1. Ni7Al (I4/mmm), (100) surface, 3.5 Å film: PBEsol+SOC magnetic moment per atom 0.46 μ_B/atom
2. FeIr2Ni(100) (#119), 5.5 Å film: HSE06 magnetic moment per atom 1.33 μ_B/atom
3. LaCo2As2 (#139): optB86b-vdW magnetic moment per atom 0.33 μ_B/atom; vs experiment: saturation moment per atom = 0.2 μB (single crystal, 2 K, magnetization against field)
4. LaZrPd2Sb2, (11-20)-cut slab, about 9 Å thick (on the ordered crystal's own axes), with Gd for the outermost La: GGA-PBEsol magnetic moment per atom 0.65 μ_B/atom